DFT results

| Compound | Theory | Mean atomic volume [Å^3/atom] | experimental value |
|---|---|---|---|
| hcp In | r2SCAN+rVV10 | 25.8 | In (I4/mmm): volume = 26.14 Å³/atom (diffraction) |